PET-MAD-S 1.6 (machine-learned potential) predicts that ordered LuTe<sub>0.5</sub>S<sub>0.5</sub> (R3m) has a volume per atom of 23.1 Å^3/atom.
r2SCAN meta-GGA gives AlBN<sub>2</sub> (P-4m2) a lowest optical-branch frequency at the BZ center (negative for an imaginary mode) of 446.0 cm-1, a lattice thermal conductivity (κ<sub>xx</sub> + κ<sub>yy</sub> + κ<sub>zz</sub>)/3 at 300 K of 98.70 W m-1 K-1, a lattice contribution to the thermal conductivity normal to the c axis at 300 K of 105.2 W m-1 K-1 and a mean phonon thermal conductivity κ<sub>ph</sub> at 300 K, excluding phonon-isotope scattering of 101.3 W m-1 K-1.
DFT (PBEsol) gives ordered GeS<sub>0.2</sub>Se<sub>0.4</sub>Te<sub>0.4</sub> (Cm) an elastic Debye temperature θ<sub>D</sub> of 271.1 K.
Experiment gives Cd0.5Ca0.5O (alloy, Fm-3m) an optical gap of 2.83 eV. B3PW91 gives CaCdO<sub>2</sub> (R-3m) a calculated minimum direct energy gap of 4.112 eV.
HSE06 hybrid DFT gives HfRh<sub>2</sub>Cu (P4/mmm) a ΔH<sub>f</sub> of -0.80 eV/atom.
DFT (PBEsol) gives CoNiW<sub>2</sub>As<sub>4</sub> (P-3m1) a stiffness matrix element C33 of 335.0 GPa, a stiffness matrix element C44 of 148.1 GPa, a Voigt-Reuss-Hill Poisson ratio ν<sub>VRH</sub> of 0.274, a longitudinal wave velocity of the polycrystalline aggregate of 5.462 km/s, a transverse wave speed c<sub>T</sub> in a polycrystalline solid of 3.049 km/s and an elastic Debye temperature θ<sub>D</sub> of 412.2 K.
HSE06 hybrid DFT gives Cs<sub>2</sub>Rb<sub>2</sub>BeAsP (R3m) (+2.25% biaxial strain parallel to (0001)) a calculated E<sub>g</sub> of 1.32 eV.
SOGGA11-X gives AgBa2N (R3m, No. 160) a calculated minimum direct energy gap of 2.373 eV.